With HSE, we obtain for MgHg4Se2Te3 (I-4m2) a calculated min. direct gap of 0.457 eV. Calculations on Al6 As4 N1 P1 (Pm) with HSE03 yield a calculated min. direct gap of 0.475 eV. Calculations on Al1 K1 O4 Si1 (I-4) (under biaxial strain of -1.5% in the (001) plane, other dimensions fixed) with HSE yield a calculated min. direct gap of 6.576 eV, a median energy of optical transitions of 15.42 eV, a strain energy of 3.522 meV per atom and an average in-plane stress (tensile positive) of -2.176 GPa. Calculations on Mo2 Se1 Te7 W2 (P3m1) with GLLB-SC yield a calculated min. direct gap of 0.659 eV. With LDA, we obtain for Ba2SrTi3O9 (barium strontium titanium oxide) (Amm2) (under biaxial strain of -4.5% in the (010) plane, other dimensions fixed) a calculated min. direct gap of 1.740 eV. Calculations on Rb2AuBr7 (I4/mmm) with MS-PBEl yield a calculated min. direct gap of 1.726 eV. With MS2, we obtain for WMoO6 (R3m) (-1.5% biaxial strain in the (0001) plane) a calculated min. direct gap of 2.232 eV. With HLE16, we obtain for N (P21) (at 4 GPa) a calculated min. direct gap of 7.195 eV. In the lab, N2 (Pa-3) shows an optical gap of 8.5 eV (film, 6 K, VUV absorption). Calculations on Sr2CrTaO6 (P4/mbm) (spins alternating (100) planes) with HSE yield a calculated min. direct gap of 2.689 eV and a largest single-site spin moment (m_max) of 2.786 μ_B. With r²SCAN+D3(BJ)-ATM, we obtain for monoclinic Cu2SiS3 (sheared by +5.4% between the [100] and [010] axes) a calculated min. direct gap of 1.652 eV. Measurements on unstrained Cu2SiS3 (Cc) find a band gap of 2.56 eV (powder). Calculations on beta-tin selenide (+2% [001] uniaxial strain, lateral dimensions fixed) with LDA yield a calculated min. direct gap of 0.327 eV. In the lab, unstrained SnSe (Pnma) shows a smallest direct gap of 1.3 eV. Calculations on SnBi4S7 (tin bismuth sulfide) (Cm) (using the GeBi4S7 cell parameters) with LDA yield a calculated min. direct gap of 0.253 eV. Calculations on AlGa3Se4Te2 (Cm) with r²SCAN yield a calculated min. direct gap of 1.306 eV. Calculations on CaSe2O5 (calcium diselenite) (C2/c) with r²SCAN yield a calculated min. direct gap of 3.869 eV. Calculations on KSbI4 (C2/m) (+1.5% biaxial strain in the (100) plane) with r²SCAN+D3(BJ) yield a calculated min. direct gap of 1.766 eV. With HSE03, we obtain for Al2 O6 Te1 (P-31m) (under biaxial strain of +3% in the (11-20) plane, other dimensions fixed) a calculated min. direct gap of 2.767 eV. With GGA-PBEsol, we obtain for Mg2SnTe4 (I-42m) a calculated min. direct gap of 1.000 eV. With HSE, we obtain for Ba1 H1 Mg1 Sb1 (P4/nmm) a calculated min. direct gap of 1.708 eV, a Hill shear modulus of 22.38 GPa, a polycrystalline Young's modulus (Hill) of 54.44 GPa, an elastic stiffness constant C11 of 83.18 GPa, an elastic stiffness constant C12 of 13.61 GPa and an elastic stiffness constant C13 of 23.37 GPa. With HISS, we obtain for C3H6S (P2_1/c) (at 3 GPa) a calculated min. direct gap of 3.233 eV. With TASK, we obtain for Al1 B1 N2 (R3m) (using the GaBN2 cell parameters) a calculated min. direct gap of 5.213 eV. Calculations on Cu1 Ga1 S1 Te1 (Cc) (under biaxial strain of +2% in the (001) plane, other dimensions fixed) with B3PW91 yield a calculated min. direct gap of 1.730 eV. Calculations on Se2 Sn3 Te1 (Cmc2_1) with SOGGA (remark: doubtful: the gap is so narrow that the bands may be crossed or inverted) yield a calculated min. direct gap of 0.193 eV. With WC, we obtain for Mg1 Pb5 Se1 Te5 (P3m1) a calculated min. direct gap of 0.615 eV. With r²SCAN+rVV10+SOC, we obtain for Cs2LuScSe4 (cesium lutetium scandium selenide) (R-3m) a calculated min. direct gap of 2.231 eV.